crystal; space group; system; functional; remark; result; lab value
B2CNi2Sc; Cmcm; -; DFT-r2SCAN; -; calculated VBM–CBM gap 0.00 eV; B2CNi2Sc (I4/mmm): band gap 0 eV (a metal, no gap)
orthorhombic Ba2O4Si; -; -; PBE0; -; bandgap calculated with the PBE0 hybrid functional 7.17 eV; -
PbPd; P63/mmc; -; DFT-r2SCAN; -; "mass density 11.83 g/cm³; signed distance to the hull of all other phases (positive above) -14 meV atom⁻¹; E_coh 3.75 eV per atom; density of states at the Fermi level 0.51 per eV per atom"; -
Mg4O16Ti7V; R-3m; wavelength: 633, thickness: 10; DFT-r2SCAN; -; "a* 37; CIELAB b* 21; chroma 42; solar absorption efficiency of a flat surface 71 %; visible light transmittance of a film 10 nm thick 89 %; ⟨σ_abs⟩/V over the 400–700 nm band for a small sphere in H₂O 13.6 μm² per μm³"; -
CuHf2PtZr2; P4/mmm; -; DFT-r2SCAN; -; "mass density 11.42 g/cm³; E_coh 6.05 eV per atom; density of states at the Fermi level 0.615 per eV per atom"; -
ThGeO4; I41/amd; -; DFT-HSE06; -; "calculated direct gap E_g^dir 6.01 eV; mass density 7.13 g/cm³; signed distance to the hull of all other phases (positive above) -33 meV atom⁻¹"; density 7.16 g/cm³ (zircon (β), X-ray density)
BaO6SnTe; P312; (10-11) slab; DFT-r2SCAN; may be polar; E_surf 0.93 J/m²; -
NbRe2Ta2; I4/mmm; -; DFT-r2SCAN; -; atomic volume 16.5 Å³/atom; -
AlCo4Mn2Nb; P4/mmm; -; DFT-r2SCAN; -; atomic volume 12.4 Å³/atom; -
Al20Fe7Ga4; Pm-3; (210) slab, non-spin-polarized; DFT-PBEsol; may be polar; E_surf 1.71 J/m²; -
Te2Zr; R-3m; -; r²SCAN+D4; -; K_0 22 GPa; -
PdF2-type F2Ni; -; -; r²SCAN+U; -; K_0 140 GPa; F2Ni (P42/mnm): bulk modulus 119.7 GPa (single crystal, Voigt-Reuss-Hill average of measured single-crystal constants)